Computed values

B20 AlPt (space group P213)
functional: DFT (PBEsol)
energy of formation: -1.0 eV/atom
measured: formation enthalpy -47.95 kcal/mol (298 K)

Au2PdHf (space group Pmn21)
functional: DFT (r2SCAN)
volume: 17 Å³/atom

HgWO4 (space group C2/c)
functional: DFT (r2SCAN)
density: 9.07 g/cm³
energy above competing phases: -29 meV/atom
cohesive energy: 5.00 eV/atom
measured: density 9.212 g/cm³ (monoclinic)

B2 HgLi
functional: DFT (r2SCAN)
volume: 18 Å³/atom
measured: volume 17.76 Å³/atom (diffraction)